We ran TPSS on WSiC2 (P63mc) and found that its density of states within about 0.4 eV of the Fermi level is 0.435 states/eV per atom.
When rhombohedral YbGePCl (R3m) (-0.8% biaxial strain in the (0001) plane) is calculated with rev-vdW-DF2, the volume is 23.7 Å³/atom.
We ran PBEsol on tetragonal Fe₉Co₅Ni₂ intermetallic (P4/mmm) and found that its computed band gap is 0.00 eV.
When rhombohedral magnesium zinc oxide MgZn₂O₃ (R3) (+2.4% biaxial strain in the (0001) plane, other dimensions held) is calculated with PBEsol, the mean electron effective mass is 0.21 m_e.
When tetragonal ordered Mg₀.₅Zn₀.₅O (P4̄m2) (-0.75% biaxial strain in the (001) plane) is calculated with r2SCAN, the volume is 11.8 Å³/atom.
We ran MACE-MPA-0 (machine-learned potential) on orthorhombic barium lead tin oxide BaPbSn₂O₆ (Pmm2) and found that its bulk modulus is 119 GPa.
When rock-salt MgS is calculated with PBEsol, the mean electron effective mass is 0.34 m_e.
We ran MACE-MPA-0 (machine-learned potential) on tetragonal ordered Cd₀.₅Hg₀.₅S (P4̄m2) (-0.75% biaxial strain in the (001) plane) (remark: without LO-TO splitting) and found that its highest zone-center phonon frequency is 259 cm-1.
We ran LDA on monoclinic B₄P₂AsSb (Cm) and found that its formation energy is -0.06 eV/atom.
When zircon ThGeO₄ is calculated with r2SCAN, the static dielectric constant is 13.7.
When rhombohedral lithium lead oxide Li₈PbO₆ (R3̄) (-0.8% uniaxial strain along [0001]) is calculated with PBE, the computed smallest direct gap is 2.749 eV.
We ran PBE on cubic tantalum tungsten carbide TaWC₂ (Fd3̄m) and found that its formation energy is -0.21 eV/atom.
When orthorhombic mercury nickel fluoride Hg₂NiF₄ (Imma) is calculated with PBE+U, the lattice constant a is 6.165 Å, the lattice constant b is 8.030 Å and the lattice constant c is 9.682 Å.
We ran PBEsol on orthorhombic MgHgSeTe (Pmm2) and found that its formation energy is -0.57 eV/atom.
When NaCl-type HfC is calculated with PBEsol, the density of states within about 0.2 eV of the Fermi level is 0.144 states/eV per atom, the shear modulus (Hill average) is 193.8 GPa, the Young's modulus (Hill average) is 464.2 GPa, the elastic constant C11 is 555.1 GPa, the elastic constant C12 is 105.8 GPa and the elastic constant C44 is 175.6 GPa. Measurements on it find a shear modulus of 193 GPa (B1 NaCl), a Young's modulus of 460 GPa, a C11 of 500 GPa (B1 NaCl, 298 K), a C12 of 114 GPa (B1 NaCl, 298 K) and a C44 of 180 GPa.
When rhombohedral vanadium manganese iron germanide V₂Mn₂Fe₁₁Ge₅ (R3̄m) is calculated with PBE, the net magnetic moment is 0.60 μB/atom.
We ran MACE-MPA-0 (machine-learned potential) on rhombohedral magnesium thallium nitride MgTl₂N₂ (R3̄m) and found that its formation energy is 0.26 eV/atom.
When cubic Zr₃Ag intermetallic (Pm3̄m) is calculated with AM05, the lowest optical phonon at the zone centre (negative if imaginary) is 119.3 cm⁻¹.
When tetragonal lithium strontium gallium phosphide LiSrGaP₂ (I4̄m2) (-2% uniaxial strain along [110]) is calculated with SevenNet-l3i5 (machine-learned potential), the volume is 20.0 Å³/atom.
We ran SevenNet-l3i5 (machine-learned potential) on Hf5CN4 (R-3m) (+2% uniaxial strain along [0001]) and found that its volume is 12.0 Å³/atom.
We ran PBE on monoclinic ordered W₀.₅Mo₀.₅O₂ (P2₁/c) (on the lattice of WTiO4) and found that its density of states within about 0.4 eV of the Fermi level is 0.465 states/eV per atom.
We ran rSCAN on cubic Mg₃Bi intermetallic (Pm3̄m) (remark: doubtful) and found that its mean Fermi velocity is 10.34 10⁵ m/s.
We ran PBEsol on TaWZr2Si4 (Pmmm) (at 2.5 GPa) and found that its lattice constant a is 3.630 Å, its lattice constant b is 4.607 Å, its lattice constant c is 7.570 Å, its density is 8.650 g/cm³, its mean distance to the nearest neighbour is 2.593 Å and its mean distance from the W site to its 4 nearest neighbours is 2.554 Å.
When trigonal FePtNi intermetallic (P3m1) is calculated with PW91, the density of states within about 0.2 eV of the Fermi level is 0.924 states/eV per atom, the mean Fermi velocity is 3.817 10⁵ m/s, the spin polarisation near the Fermi level is -59.36 % and the largest spin moment on one atom is 2.804 μB.
When SnGe4Se2Te3 (I4mm) is calculated with PET-OMat-S (machine-learned potential), the lowest optical phonon at the zone centre (negative if imaginary) is -101.2 cm⁻¹.
We ran r2SCAN on Ge5Si3 (P3m1) and found that its lowest optical phonon at the zone centre (negative if imaginary) is 61.14 cm⁻¹.
When monoclinic SnSSe (C2) (C2 order) is calculated with r2SCAN, the energy relative to the I212121 order is 1.212 meV/atom.
We ran WC on orthorhombic In₄SbBi₃ (Pmma) and found that its computed band gap is 0.00 eV.
When orthorhombic hafnium niobium oxide HfNbO₄ (Cmmm) is calculated with MACE-MPA-0 (machine-learned potential), the elastic Debye temperature is 455.7 K.
When tetragonal ordered Ga₀.₅Al₀.₅As (P4̄m2) is calculated with AM05, the computed band gap is 1.13 eV.
We ran PBE on ZrHf3Si4 (Pmm2) (at 6 GPa) and found that its volume is 16.9 Å³/atom.
When orthorhombic gallium scandium aluminum nitride GaSc₂Al₃N₆ (Amm2) is calculated with mBJ, the hole mass (harmonic mean over directions) is 0.509 m_e.